Computed values

(001)-oriented Ni$_{11}$In$_{2}$Te$_{4}$ surface (space group Amm2, orthorhombic), nonmagnetic calculation by r²SCAN+rVV10 → specific surface energy 0.4 J/m²
Gd$_{5}$P$_{7}$ (space group C2/m, monoclinic) by r2SCAN (remark: the magnetic order is undecided) → maximum on-site magnetic moment 7.02 μB, magnetization 0.00 T, absolute DOS spin polarization at E$_{F}$ 0.0 %, energy by which FM order is favored over the best competing order -5 meV per magnetic atom
Si: silicon with 2 B added and 3 Si removed, in charge state −2, structure 50c876 by our DFT code (PBEsol) → energy difference ΔE with respect to the starting configuration -0.29 eV
HgPtV$_{2}$O$_{8}$ (space group C2/m, monoclinic) by r2SCAN → cell volume per atom 14 A^3/atom
Si(O)(O)–O–Si dimer capped with H (left) and OH (right) at a strain of +0.5% by VASP (PBE, half hole) → Si 2p binding energy shift of the right atom 1.90 eV
Cs$_{2}$LiAl$_{3}$F$_{12}$ (space group R$\bar{3}$m, rhombohedral) by r2SCAN → ΔE$_{f}$ -3.7 eV atom⁻¹
GaAs: GaAs with 3 As added, in charge state −1, structure 31a392 by our DFT code (PBEsol) → energy difference ΔE with respect to the starting configuration 0.23 eV
TlBiO$_{2}$(NO$_{3}$)$_{2}$ (space group P222$_{1}$, orthorhombic) by r²SCAN+rVV10 → theoretical density 6.66 g cm⁻³, E$_{compound}$ − E$_{competing}$ phases 25 meV per atom, atomisation energy per atom 3.76 eV atom⁻¹
GaAs–GaP alloy (10% GaP) doped with Be to 10^16.91 cm⁻³ and grown at 800 °C at anion share 0.1 by VASP (PBEsol with hybrid band edges) → decimal logarithm of the hole number density per cubic centimetre 16.89, log₁₀ of the concentration of compensating charges in cm⁻³ 12.43, log₁₀ solid solubility (cm⁻³) 19.37, supersaturation in energy terms -1.01 eV
TmMgPt (space group P$\bar{6}$2m, hexagonal), interstitial H atom by r2SCAN (remark: 4f moments left out) → H binding energy (one added atom) 0.27 eV, effective volume of one added hydrogen atom 2.9 Å3, change in total magnetization of the cell upon insertion of one H atom 0.00 μB
(311)-oriented TiAuSn surface (space group F$\bar{4}$3m, cubic) by r²SCAN+rVV10 → specific surface energy 1.2 J/m²
Zr$_{3}$Cu$_{4}$Ge$_{4}$ (space group Immm, orthorhombic) by r2SCAN → cell volume per atom 16 A^3/atom
(10$\bar{1}$0)-oriented Au$_{3}$P$_{2}$ surface (space group R$\bar{3}$m, rhombohedral) by r2SCAN → specific surface energy 0.9 J/m²
3R-ZnIn$_{2}$S$_{4}$ by r²SCAN+rVV10 → cell volume per atom 23 A^3/atom [experiment: volume 22.65 Å³/atom (diffraction)]
PuHfNi$_{2}$ (space group Amm2, orthorhombic) by r2SCAN → theoretical density 12.83 g cm⁻³, E$_{compound}$ − E$_{competing}$ phases 87 meV per atom, atomisation energy per atom 5.02 eV atom⁻¹, D(E$_{F}$) 0.73 per eV per atom
Ca$_{2}$AcPtGe$_{2}$ (space group Pnma, orthorhombic) by r2SCAN → ΔE$_{f}$ -0.9 eV atom⁻¹
ZIF(Be) functionalized with CH$_{3}$ at ligand site 2 and having H at sites 4 and 5 by our DFT code (rVV10) → stiffness under uniform strain 15.0 GPa, optical refractive index 1.427, static relative permittivity 2.24
WSe$_{2}$ doped to 10^19 cm⁻³ with niobium, grown at 1000 °C in 10^−3.5 bar of hydrogen with the anion chemical potential a fraction 0.3 of the way from the anion-poor to the anion-rich limit, and subsequently annealed at 425 °C by HSE06 defect energies with mass action → decimal logarithm of the hole number density per cubic centimetre 18.17, supersaturation in energy terms -1.10 eV
Mo$_{3}$N$_{2}$S$_{6}$ (space group Amm2, orthorhombic) by DD-r²SCANH with spin-orbit coupling → calculated electronic band gap 2.3 eV
Cu3SBr (space group Fmm2) by HSE06 → calculated electronic band gap 1.6 eV
ScIr (B$_{2}$) structure at a richness in iridium of 0.7 by VASP (PBEsol) → percentage of {100} facets 18.8 %, Φ$_{avg}$ 3.16 eV, avg. surface stress 1.86 N/m
Cs4S7 (space group P1) by r²SCAN+rVV10 → ΔE$_{f}$ -0.9 eV atom⁻¹
BaSrZnCl6 (space group P21) by r²SCAN+rVV10 → net magnetization 0.0 μB per atom
0.8 µm of In4AsP3, doped to 1e15 cm⁻³ by band-to-band tunnelling in the simulated diode, from HSE06-matched PBE bands → log10 of the tunneling current density at breakdown -5.83 A/cm²
system CHI(CH$_{3}$)$_{2}$ by Quantum ESPRESSO (B86bPBE-XDM) → E$_{lattice}$ 52.5 kJ mol⁻¹, volume per mole of formula units 76.0 cm³/mol
CuReO$_{4}$ (space group P2/c, monoclinic) by r²SCAN+rVV10 → net magnetization 0.0 μB per atom
ZnCN$_{2}$ (space group I$\bar{4}$2d, tetragonal) by r²SCAN+rVV10 → ΔE$_{f}$ -0.2 eV atom⁻¹
Ba2Sc3Rh9 (space group P4/mmm), (001) surface, another cut by r2SCAN → specific surface energy 0.9 J/m²
ordered BSe$_{0.5}$S$_{0.5}$ (space group P3m1, trigonal) by rev-vdW-DF2 → theoretical density 3.67 g cm⁻³, E$_{compound}$ − E$_{competing}$ phases 41 meV per atom
Lu$_{3}$BiV$_{4}$O$_{16}$ (space group P$\bar{4}$m2, tetragonal) by r2SCAN → net magnetization 0.0 μB per atom
SrPdGa (space group Pnma, orthorhombic) by r2SCAN → ΔE$_{f}$ -0.7 eV atom⁻¹
Rb$_{4}$P$_{2}$S$_{6}$ (space group C2/m, monoclinic) by r²SCAN+U ΔSCF, scaled to measurement → estimated E$_{abs}$ (Eu²⁺, lowest 4f→5d) 2.78 eV